Ba$_{4}$ZrSnTi$_{2}$O$_{12}$ in Pmm2, orthorhombic / rigid-ion Morse (force field) (remark: doubtful) / volume per atom 14 Å³ per atom
ordered Zr$_{0.5}$Hf$_{0.5}$O$_{2}$ in Pmmn, orthorhombic / HSE06@PBE / calculated E$_{gap}$ 6.3 eV
LiAlS$_{2}$ in R3m, rhombohedral, (11$\bar{2}$0) facet, 5.7 Å film / PBE+D4 / ionization potential 6.1 eV
La$_{3}$Ga in Pm$\bar{3}$m, cubic, (1 1 1) facet, 11.4 Å film / LDA (VWN) (remark: doubtful: it includes the strain energy of another functional's geometry) / surface energy 0.9 J/m²
ordered Ga$_{0.5}$Al$_{0.5}$Bi in P3m1, trigonal, (11$\bar{2}$0) facet, 11.2 Å film / r2SCAN meta-GGA / EA 3.9 eV
zinc-blende BP, (1 1 0) facet, 11.2 Å film / SevenNet-l3i5 (machine-learned potential) / surface energy 1.6 J/m²
theta-Al2Cu in I4/mcm, (101) surface, 5.7 Å film / WC / work function 4.5 eV
Sb$_{2}$Se$_{2}$Te in R3m, rhombohedral, nanosheet, 3 layers / PBE+D3(BJ) (remark: doubtful) / ionization potential 4.3 eV
ordered TaBr$_{2.5}$Cl$_{1.5}$ in Cm, monoclinic / DFT (PBE) (remark: doubtful: it includes the strain energy of another functional's geometry) / heat of formation -1.2 eV atom⁻¹
YCoO$_{3}$ in R$\bar{3}$c, rhombohedral / DFT (PBEsol) (remark: doubtful: it includes the strain energy of another functional's geometry) / heat of formation -2.3 eV atom⁻¹
Nb$_{4}$CN$_{2}$ in I4/mmm, tetragonal, (1 0 0) facet, 11.1 Å film / r2SCAN meta-GGA (remark: doubtful: it includes the strain energy of another functional's geometry) / surface energy 1.7 J/m²
1T-TaSe$_{2}$, substitutional P on the Se site, under -2.25% of biaxial strain in the (0001) plane, 25% P / r²SCAN+rVV10 / electronic density of states near the Fermi level (within about 0.4 eV) 0.374 states/eV per atom
CuAu3 in Pm-3m / EAM (force field) / volume per atom 15 Å³ per atom; vs measured: volume = 15.58 Å³/atom (diffraction)
SiS2 in P42/nmc, sheet, 2 layers / DFT-LDA / calculated direct band gap 1.887 eV
defect chalcopyrite CdIn$_{2}$Te$_{4}$ / PBEsol+D3(BJ) / heat of formation -0.2 eV atom⁻¹
NbN, slab cut parallel to the (10$\bar{1}$0) plane, about 10 Å thick, with Hf for the outermost Nb / r2SCAN meta-GGA / electronic density of states near the Fermi level (within about 0.2 eV) 0.311 states/eV per atom
HfZrCN in P21/m, (010) surface, 6.5 Å film / DFT (PBE) / calculated E$_{gap}$ 0.0 eV
RuFe$_{2}$Ni in P4/mmm, tetragonal, (1 1 0) facet, 8.4 Å film / LDA (VWN) / magnetization M 1.5 Bohr magnetons per atom
RhCo in R$\bar{3}$m, rhombohedral, (10$\bar{1}$1) facet, 6.7 Å film / DFT (PBEsol) / surface energy 2.5 J/m²
TaNbN in P3m1, trigonal, neutral H in an interstitial position, 27-atom cell / r2SCAN meta-GGA / electronic density of states near the Fermi level (within about 0.4 eV) 0.410 states/eV per atom
ZrGeO$_{4}$ in I$\bar{4}$m2, tetragonal, (1 0 0) facet, 7.6 Å film / r2SCAN meta-GGA / ionization potential 6.9 eV
V$_{2}$MnFe in P4/mmm, tetragonal, (1 1 0) facet, 6.0 Å film / r2SCAN meta-GGA (remark: doubtful) / surface energy 2.3 J/m²
Ga2TeSe in P3m1 / PBE+D3(BJ) / conduction-band effective mass 0.09 mₑ
CdCl2 in P-3m1 / PBE+D3(BJ) / elastic stiffness c44 5.57 GPa / Voigt-Reuss-Hill Poisson ratio ν$_{VRH}$ 0.295